DFT results

crystal	space group	system	functional	remark	result	experiment
SnNi$_3$N	Pm$\bar{3}$m	+3% biaxial strain in the (111) plane	BLYP	-	cell volume per atom 12.9 Å^3/atom	-
velikite (SnHgCu$_2$S$_4$)	-	+2% uniaxial strain along [110]	r2SCAN	-	cell volume per atom 21.5 Å^3/atom	-
GaInZn$_3$Se$_6$	R3m	-	r2SCAN	-	crystallographic density D$_x$ 5.372 g/cm3; average nearest-neighbor distance 2.458 Å; lattice constant a 3.991 Å; unit-cell edge length c 57.44 Å; d$_{avg}$ (Se site to first-shell neighbours) 2.588 Å	-
NiLa$_2$N$_2$	I4/mmm	-	HSE06	-	C$_{44}$ 37.01 GPa; Poisson's ratio from the Hill-averaged bulk and shear moduli 0.290; polycrystalline longitudinal sound velocity 5.175 km s⁻¹; polycrystalline transverse sound velocity 2.814 km s⁻¹; elastic-constant Debye temperature T$_D$ 363.8 K	-
SrMg2N2	P-3m1	+1% biaxial strain in the (0001) plane	r2SCAN0	-	calculated E$_{gap}$ 3.99 eV	-
AgMn2GaTe4	I-42m	-	PBEsol	-	calculated E$_{gap}$ 0.82 eV	-
bcc V	-	started as bcc	GAM	-	cell volume per atom 13.6 Å^3/atom	volume 13.88 Å³/atom (diffraction)
AlNa$_3$P$_2$	Ibam	-	PET-OMAD-S (machine-learned potential)	-	cell volume per atom 22.2 Å^3/atom	volume 22.63 Å³/atom (diffraction)
NiRu$_2$	I4/mmm	-	WC	-	density of states within about 0.2 eV of the Fermi energy 1.225 states/eV per atom; average Fermi velocity 3.719 10⁵ m/s	-
Cu$_3$Ni$_4$	R3	-	SevenNet-0 (machine-learned potential)	-	wavenumber of the lowest-lying optical phonon at the Brillouin zone centre (negative if imaginary) 140.3 cm^-1	-
Zn2Sn	Fm-3m	-	HSE06	-	C$_{44}$ 14.46 GPa; Poisson's ratio from the Hill-averaged bulk and shear moduli 0.418; polycrystalline longitudinal sound velocity 3.209 km s⁻¹; polycrystalline transverse sound velocity 1.207 km s⁻¹; elastic-constant Debye temperature T$_D$ 145.6 K	-
KRuF6	R-3	-	AM05	doubtful: it relaxed to a cell whose proportions differ from the given one's by over 8%	cell volume per atom 17.7 Å^3/atom	-
NiS6F2	C2/m	-	HSE06	-	calculated E$_{gap}$ 2.58 eV	-
CoRhF6	R-3	-	r2SCAN	-	density of states within about 0.2 eV of the Fermi energy 0.607 states/eV per atom; spin polarisation near the Fermi level -97.94 %; largest single-site spin moment (m$_{max}$) 2.990 μB	-
SnNiHf	P6$_3$/mmc	-	LDA	-	density of states within about 0.2 eV of the Fermi energy 0.860 states/eV per atom	-
InGa3Sb2As2	P3m1	-	PBEsol	-	elastic-constant Debye temperature T$_D$ 260.1 K	-
3R-TaS$_2$	-	+2% biaxial strain in the (0001) plane, other dimensions held	optB88-vdW	-	density of states within about 0.2 eV of the Fermi energy 0.876 states/eV per atom; average Fermi velocity 2.285 10⁵ m/s; energy relative to the unstrained structure 11.87 meV per atom; average in-plane stress (tensile positive) 4.815 GPa	-
super-Cmcm InSb	-	+2.4% uniaxial strain along [100], other dimensions held	HSE06	-	density of states within about 0.4 eV of the Fermi energy 0.314 states/eV per atom	-
Y$_2$LaNC$_2$	P$\bar{3}$m1	+2% biaxial strain in the (0001) plane	HSE06	-	wavenumber of the lowest-lying optical phonon at the Brillouin zone centre (negative if imaginary) 97.23 cm^-1	-
defect stannite Ga$_2$ZnSe$_4$	-	-	WC	-	cell volume per atom 23.5 Å^3/atom	-
Si$_5$C$_2$Ge$_3$	R3m	-	HSE12s	-	cell volume per atom 16.5 Å^3/atom	-
Al$_4$Cu$_4$MoV$_3$	I4mm	-	PBEsol	-	density of states within about 0.4 eV of the Fermi energy 0.497 states/eV per atom; VRH shear modulus G 77.34 GPa; Hill-averaged Young's modulus 199.1 GPa; highest Γ-point phonon frequency of the simulation cell 330.6 cm^-1; mixing enthalpy with respect to P4/nmm VCuAl and P4/nmm MoCuAl -4.882 meV per atom; Poisson's ratio from the Hill-averaged bulk and shear moduli 0.287	-
Ga2B4As3Bi3	P3m1	-	PBEsol	-	wavenumber of the lowest-lying optical phonon at the Brillouin zone centre (negative if imaginary) 38.50 cm^-1	-
MgZn3Se4	P3m1	-	PBEsol	-	wavenumber of the lowest-lying optical phonon at the Brillouin zone centre (negative if imaginary) 37.72 cm^-1; average high-frequency dielectric constant 6.639; mean κ$_{lat}$ (T = 300 K) 11.26 W m⁻¹ K⁻¹; in-plane (⊥ c) lattice thermal conductivity at 300 K 12.22 W m⁻¹ K⁻¹; mean phonon thermal conductivity κ$_{ph}$ at 300 K, excluding phonon-isotope scattering 11.74 W m⁻¹ K⁻¹; isotropically averaged refractive index n(λ → ∞) 2.576	-